According to LAK, fcc Pb has a longitudinal sound speed of 2.13 km s⁻¹, a transverse speed of sound of 0.972 km s⁻¹ and a Debye temperature θD of 98.3 K. Experiment gives it a longitudinal speed of sound of 2219 m/s (fcc, polycrystal), a transverse speed of sound of 0.69 km/s (298 K) and a Debye temperature of 88 K (approximate value).
According to optB86b-vdW, MgCu2-type ZrV2 has a longitudinal sound speed of 4.97 km s⁻¹, a transverse speed of sound of 1.35 km s⁻¹ and a Debye temperature θD of 180 K. In the lab, it shows a Debye temperature of 230 K (from the room-temperature elastic constants, on a polycrystal).
According to PBE+D3, PrNi5 (P6/mmm) has a longitudinal sound speed of 5.32 km s⁻¹, a transverse speed of sound of 2.85 km s⁻¹ and a Debye temperature θD of 394 K. When it is measured, the Debye temperature is 230 K (hexagonal).
At the vdW-DF2 level, full-Heusler Ni2HfSn shows a longitudinal sound speed of 4.08 km s⁻¹, a transverse speed of sound of 1.84 km s⁻¹ and a Debye temperature θD of 238 K. Experiment gives it a Debye temperature of 280 K (calorimetric, low-temperature specific heat).
According to rev-vdW-DF2, CeNi2Al3 (P6/mmm) has a longitudinal sound speed of 6.04 km s⁻¹, a transverse speed of sound of 3.52 km s⁻¹ and a Debye temperature θD of 460 K.
According to optB86b-vdW, pyrite-type PtSb2 (Pa-3) has a longitudinal sound speed of 4.23 km s⁻¹, a transverse speed of sound of 2.35 km s⁻¹ and a Debye temperature θD of 272 K. As measured, it has a Debye temperature of 325 K (single crystal, 300 K, calorimetric, approximate, n-type, n = 2.26e18 cm-3 at 77 K, heat capacity).
At the revPBE+D3 level, YNiSi3 (Cmmm) shows a longitudinal sound speed of 7.30 km s⁻¹, a transverse speed of sound of 4.41 km s⁻¹ and a Debye temperature θD of 581 K. Experimentally, it has a Debye temperature of 466 K (orthorhombic Cmmm, single crystal, calorimetric, thermal relaxation calorimetry).
According to r2SCAN+D4, filled skutterudite LaFe4Sb12 has a longitudinal sound speed of 4.58 km s⁻¹, a transverse speed of sound of 2.89 km s⁻¹ and a Debye temperature θD of 334 K. Experimentally, it has a longitudinal speed of sound of 4.6 km/s (skutterudite, 298 K, 99% dense), a transverse speed of sound of 2.71 km/s (skutterudite, 298 K, 99% dense) and a Debye temperature of 305 K.
According to rev-vdW-DF2, Ti2AlN MAX phase has a longitudinal sound speed of 8.59 km s⁻¹, a transverse speed of sound of 5.26 km s⁻¹ and a Debye temperature θD of 734 K. Measurements on Ti2AlN (P63/mmc) find a longitudinal speed of sound of 8700 m/s (211 MAX phase), a transverse speed of sound of 5100 m/s, or 5.1 km/s (211 MAX phase) and a Debye temperature of 761 K (211 MAX phase, calorimetric).
At the BLYP level, A15 Cr3Ir shows a longitudinal sound speed of 5.31 km s⁻¹, a transverse speed of sound of 2.83 km s⁻¹ and a Debye temperature θD of 395 K. Experimentally, it has a Debye temperature of 449 K (calorimetric, specific heat).
At the revPBE level, auricupride (Cu3Au) shows a longitudinal sound speed of 4.00 km s⁻¹, a transverse speed of sound of 1.91 km s⁻¹ and a Debye temperature θD of 263 K. In experiments on it, the Debye temperature is 284 K.
According to vdW-DF2, chalcopyrite CuFeS2 has a longitudinal sound speed of 4.94 km s⁻¹, a transverse speed of sound of 2.47 km s⁻¹ and a Debye temperature θD of 304 K. Experimentally, CuFeS2 (I-42d) has a longitudinal speed of sound of 4.72 km/s (tetragonal chalcopyrite, ceramic, 300 K, ultrasonic 5 MHz transducer), a transverse speed of sound of 2.536 km/s (tetragonal chalcopyrite, ceramic, 300 K, ultrasonic 5 MHz transducer) and a Debye temperature of 319 K (tetragonal chalcopyrite, ceramic, 300 K, from elastic constants, derived from ultrasonic sound velocities).
According to r2SCAN+D4, PbTaSe2 (P-6m2) has a longitudinal sound speed of 3.26 km s⁻¹, a transverse speed of sound of 1.59 km s⁻¹ and a Debye temperature θD of 162 K. Measurements on PbTaSe2 (P-6m2) find a Debye temperature of 161 K (from the low-temperature heat capacity, on a single crystal).
According to vdW-DF3-opt2, Li2MoO4 (R-3) has a longitudinal sound speed of 4.75 km s⁻¹, a transverse speed of sound of 2.37 km s⁻¹ and a Debye temperature θD of 328 K.
According to rev-vdW-DF2, α-Ti3SiC2 has a longitudinal sound speed of 9.16 km s⁻¹, a transverse speed of sound of 5.62 km s⁻¹ and a Debye temperature θD of 807 K. Experiment gives it a longitudinal speed of sound of 9.185 km/s (polycrystal, resonant ultrasound spectroscopy), a transverse speed of sound of 5.613 km/s (polycrystal, ultrasonic pulse-echo) and a Debye temperature of 620 K (calorimetric, T^3 term of the heat capacity).
At the DFT (r2SCAN) level, hexagonal Pd2Si shows a longitudinal sound speed of 5.26 km s⁻¹, a transverse speed of sound of 2.36 km s⁻¹ and a Debye temperature θD of 318 K. In the lab, it shows a Debye temperature of 337 K (calorimetric, low-temperature specific heat).
At the AM05 level, alpha-WC shows a longitudinal sound speed of 7.16 km s⁻¹, a transverse speed of sound of 4.34 km s⁻¹ and a Debye temperature θD of 655 K. In experiments on WC (P-6m2), the longitudinal speed of sound is 7.18 km/s (ceramic, 98.5% dense, sound velocity measurement), the transverse speed of sound is 4.18 km/s (ultrasonic) and the Debye temperature is 453 K.
At the PBE+D3 level, zinc-blende AlP shows a longitudinal sound speed of 7.98 km s⁻¹, a transverse speed of sound of 4.45 km s⁻¹ and a Debye temperature θD of 537 K. In experiments on AlP (F-43m), the Debye temperature is 687 K (300 K).
At the DFT-LDA level, chalcopyrite CdSnAs2 (I-42d) shows a longitudinal sound speed of 4.01 km s⁻¹, a transverse speed of sound of 2.11 km s⁻¹ and a Debye temperature θD of 231 K. As measured, CdSnAs2 (I-42d) has a transverse speed of sound of 2.06 km/s and a Debye temperature of 234.4 K (T -> 0 K).
At the MS2 level, epsilon-FeSi (P2_13) shows a longitudinal sound speed of 8.58 km s⁻¹, a transverse speed of sound of 5.18 km s⁻¹ and a Debye temperature θD of 775 K. As measured, FeSi (P213) has a Debye temperature of 520 K.
At the rev-vdW-DF2 level, zhangpeishanite (BaClF) shows a longitudinal sound speed of 4.02 km s⁻¹, a transverse speed of sound of 2.13 km s⁻¹ and a Debye temperature θD of 248 K.
According to PBE+D3, BaSn5 (P6/mmm) has a longitudinal sound speed of 3.08 km s⁻¹, a transverse speed of sound of 1.63 km s⁻¹ and a Debye temperature θD of 174 K. As measured, it has a Debye temperature of 182 K (roughly, from the low-temperature heat capacity, on a single crystal).
At the vdW-DF3-opt2 level, L10 TiRh shows a longitudinal sound speed of 5.62 km s⁻¹, a transverse speed of sound of 2.44 km s⁻¹ and a Debye temperature θD of 335 K. As measured, TiRh (phase not stated) has a Debye temperature of 383 K (calorimetric).
At the vdW-DF2 level, spinel Si3N4 shows a longitudinal sound speed of 12.3 km s⁻¹, a transverse speed of sound of 7.86 km s⁻¹ and a Debye temperature θD of 1232 K. Experimentally, it has a longitudinal speed of sound of 12.55 km/s (cubic spinel (gamma), ceramic, Brillouin scattering) and a transverse speed of sound of 7.84 km/s (cubic spinel (gamma), ceramic, Brillouin scattering). Experimentally, Si3N4 (phase not stated) has a Debye temperature of 1150 K.